## LiBiTi$_{2}$O$_{6}$ [P4mm, #99]
MACE-MPA-0+D3(BJ) (machine-learned potential) results
remark: doubtful: the cell is unstable against strain in DFT
c$_{11}$: 202.8 GPa
c$_{12}$: 15.90 GPa
c$_{13}$: 42.48 GPa
c$_{33}$: 47.27 GPa
c$_{44}$: -37.15 GPa

## triclinic Cd5 S1 Se3 Te1 [P1]
PET-OMAD-S (machine-learned potential) results
bulk modulus: 50 GPa

## Ca$_{2}$La$_{4}$Pb$_{2}$ON [I4/mmm, #139], on the lattice of Ca2La4Sn2ON
DFT (LDA) results
theoretical energy gap: 0.00 eV

## CoO [R3m, #160]
TM results
volume: 11.3 Å³ per atom
measured: CoO (Fm-3m): volume 9.65 Å³/atom (diffraction)

## NbTiCN [R3m, #160]
DFT-r2SCAN results
lowest ω$_{opt}$(Γ) (< 0 if imaginary): 173.2 cm^-1

## LaZnSi [P-6m2, #187], +2% biaxial strain in the (0001) plane
DFT-r2SCAN results
remark: without LO-TO splitting
highest phonon wavenumber at q = 0 (without LO–TO splitting): 291 cm^-1

## Ti$_{4}$HfC$_{4}$ [I4/m, #87]
DFT-PBEsol results
theoretical energy gap: 0.00 eV

## MoPtAl$_{2}$ [P4/mmm, #123]
DFT-PBEsol results
orientationally averaged ρλ figure of merit: 11.39 10⁻¹⁶ Ω m²
bulk resistivity × MFP, basal plane: 9.661 10⁻¹⁶ Ω m²
out-of-plane (c-axis) ρλ product: 17.74 10⁻¹⁶ Ω m²
ν$_{H}$: 0.347
longitudinal acoustic velocity (polycrystalline average): 5.341 km/s
transverse sound velocity v$_{t}$ of the polycrystalline aggregate: 2.587 km/s

## Sc4CS3 [I4/mmm]
DFT-PBEsol results
remark: without LO-TO splitting
highest phonon wavenumber at q = 0 (without LO–TO splitting): 519 cm^-1

## AuGaTe2 [I-42d], +2.4% uniaxial strain along [110]
DFT-PBEsol results
lowest ω$_{opt}$(Γ) (< 0 if imaginary): 22.41 cm^-1

## YSeF [P6$_{3}$mc, #186]
DFT-r2SCAN results
remark: without LO-TO splitting
highest phonon wavenumber at q = 0 (without LO–TO splitting): 307 cm^-1

## LiAgAl$_{2}$Se$_{4}$ [I-42m, #121], +5.4% shear strain between [110] and [001]
DFT-r2SCAN results
lowest ω$_{opt}$(Γ) (< 0 if imaginary): 56.09 cm^-1
one-third of the trace of the high-frequency dielectric tensor: 5.298
static refractive index n(0) averaged over directions: 2.302